{"compound": "spinel iron orthogermanate", "method": "HSEsol", "m_spin(Fe) [Bohr magnetons]": 3.46, "experiment": "ordered moment = 3 μB (for Fe, give or take 0.1, in a non-coplanar order with six propagation vectors, by neutron diffraction, on a single crystal)"}
{"compound": "LuFeO3 orthoferrite", "method": "r2SCAN+rVV10", "m_spin(Fe) [Bohr magnetons]": 3.79, "experiment": "LuFeO3 (P63cm): ordered moment = 2.84 μB (for Fe, at 6 K, by neutron diffraction, on a bulk sol-gel sample)"}
{"compound": "FeGe(OH)6", "space_group": "P1", "method": "hybrid DFT (HSE06)", "m_spin(Fe) [Bohr magnetons]": 3.53}
{"compound": "spinel cadmium ferrite", "method": "HSE06+D3", "m_spin(Fe) [Bohr magnetons]": 4.05}
{"compound": "Fe3Al2Si4", "space_group": "Cmcm", "method": "optB86b-vdW", "m_spin(Fe) [Bohr magnetons]": 0.00}
{"compound": "ferberite (iron tungstate)", "space_group": "#13", "method": "PBE+D3", "remark": "D3 may have made this false", "m_spin(Fe) [Bohr magnetons]": 3.30, "experiment": "ordered moment = 4.75 μB (for Fe, at 30 K, by neutron diffraction, on a powder)"}
{"compound": "clinopyroxene CaFeSi2O6", "method": "rVV10", "m_spin(Fe) [Bohr magnetons]": 3.40}
{"compound": "Fe2B2O5", "space_group": "P-1", "method": "r2SCAN0", "m_spin(Fe) [Bohr magnetons]": 3.46}
{"compound": "B27 iron monoboride", "method": "vdW-DF-cx", "m_spin(Fe) [Bohr magnetons]": 1.16, "experiment": "ordered moment = 1.1 μB (for Fe, 4 K, magnetisation)"}
{"compound": "chromite (FeCr2O4)", "method": "r2SCANh", "m_spin(Fe) [Bohr magnetons]": 3.30, "m_spin(Cr) [Bohr magnetons]": 2.45}
{"compound": "cubic Y3Fe5O12 (YIG)", "space_group": "#230", "method": "rev-vdW-DF2", "m_spin(Fe) [Bohr magnetons]": 3.49, "experiment": "ordered moment = 3.75 μB (garnet, for Fe, octahedral (a) site, polarized neutron diffraction)"}
{"compound": "orthorhombic yttrium orthoferrite", "space_group": "#62", "method": "DFT (r2SCAN)", "m_spin(Fe) [Bohr magnetons]": 3.81}
{"compound": "calcite-type iron borate", "method": "DFT (LDA)", "m_spin(Fe) [Bohr magnetons]": 0.78, "experiment": "ordered moment = 4.7 μB (for Fe, at 77 K)"}
{"compound": "D03 Fe3Ga", "method": "r2SCANh", "m_spin(Fe) [Bohr magnetons]": 3.08, "experiment": "ordered moment = 2.5 μB (for Fe)"}
{"compound": "monoclinic FePS3 (iron phosphorus trisulfide)", "space_group": "#12", "method": "BEEF-vdW", "m_spin(Fe) [Bohr magnetons]": 3.33, "experiment": "ordered moment = 4.52 μB (monoclinic layered, single crystal, for Fe, 2 K, single-crystal neutron diffraction)"}
{"compound": "ferrosilite (ferrous metasilicate)", "space_group": "#61", "method": "MS2", "m_spin(Fe) [Bohr magnetons]": 3.44}